Simulation summary

When MnFe2B (Pnma) is calculated with DFT-r2SCAN, the net spin moment is 1.95 Bohr magnetons per atom.

We ran DFT-r2SCAN on RbBrF4 (Amm2) and found that its ρ is 3.13 g/cc and its energy of cohesion is 2.64 eV atom⁻¹.

When Sb2AsSe2 (C2/m) is calculated with r2SCAN+rVV10, the formation energy per atom is -0.16 eV atom⁻¹.

We ran DFT-r2SCAN on K2CN2 (C2/m) and found that its average volume per atom is 17.9 Å^3/atom.

We ran r2SCAN+U on Ba2MnSi2O7 (P-421m) and found that its average volume per atom is 15.7 Å^3/atom.

When Fe5O8 (C2/m) is calculated with DFT-r2SCAN, the ρ is 4.88 g/cc, the decomposition energy (negative if stable) is 48 meV per atom and the energy of cohesion is 5.12 eV atom⁻¹.

When AlNbO4 (P6422) is calculated with DFT-PBE, the formation energy per atom is -2.79 eV atom⁻¹.

When Ce5Ir13 (R-3m) is calculated with DFT-PBE, the ρ is 16.21 g/cc, the decomposition energy (negative if stable) is 4 meV per atom, the energy of cohesion is 7.17 eV atom⁻¹ and the density of states at the Fermi level is 1.07 per eV per atom.

We ran r2SCAN, under hydrostatic pressure on CeThO4 (P4/nmm) and found that its bulk modulus B under hydrostatic conditions is 194 GPa.

We ran HSEsol on Cu2TeS3 (Cc) and found that its net spin moment is 0.00 Bohr magnetons per atom.

When cubic NaClO4 is calculated with DFT-r2SCAN, the formation energy per atom is -0.51 eV atom⁻¹. In experiments on NaClO4 (Cmcm), the formation enthalpy is -0.6637 eV/atom (298 K).

We ran r2SCAN+rVV10 on AuInS2 (I-42d) and found that its net spin moment is 0.00 Bohr magnetons per atom.

When EuBiO4 (P2/c) (U: 5, valence: 3) is calculated with r2SCAN+U, with Eu³⁺ and U = 5 eV, the top of the occupied 4f states (r2SCAN+U) is -3.4 eV and the energy position of the first unoccupied 4f state from r²SCAN+U is 2.5 eV.

When Li3VO4 (P63mc) (gap: G0W0) is calculated with the Bethe-Salpeter equation (on r2SCAN's bands, from G0W0's gap), the theoretical first bright exciton energy (based on the G0W0 gap) is 4.48 eV.

When Na4Zr5S11 (P2/m) is calculated with DFT-PBEsol, the average volume per atom is 22.6 Å^3/atom.

We ran DFT-r2SCAN on Ta4CoNi (I422) and found that its ρ is 15.15 g/cc, its decomposition energy (negative if stable) is -3 meV per atom, its energy of cohesion is 7.09 eV atom⁻¹ and its density of states at the Fermi level is 0.96 per eV per atom.

When LiLuSiSe4 (Pmn21) is calculated with r2SCAN+rVV10, the average volume per atom is 24.5 Å^3/atom.

When K3VO4 (P-1) is calculated with an optimally tuned hybrid, the theoretical electronic band gap is 7.27 eV.

When AgInTe (Pnma) is calculated with r2SCAN+rVV10, the average volume per atom is 27.1 Å^3/atom.

We ran r2SCAN+rVV10 on BaZnSi (P63/mmc) and found that its average volume per atom is 26.5 Å^3/atom. In the lab, BaZnSi (P63/mmc) shows a volume of 26.90 Å³/atom (diffraction).

We ran r2SCAN+rVV10 on AgMn2Se3 (Cc) and found that its ρ is 5.08 g/cc, its decomposition energy (negative if stable) is 83 meV per atom, its energy of cohesion is 3.62 eV atom⁻¹ and its density of states at the Fermi level is 0.35 per eV per atom.

We ran r2SCAN+U on SrCoO2 (P3121) and found that its max. atomic moment is 2.37 μ_B, its saturation magnetization is 0.00 T and its min(E_non-FM) − EFM is -72 meV per magnetic atom.

When ZrVSi (I4/mmm) is calculated with DFT-r2SCAN, the ρ is 5.77 g/cc.

When (As4S4)2(SCl2) (P1) is calculated with r2SCAN+D4, the theoretical electronic band gap is 1.68 eV.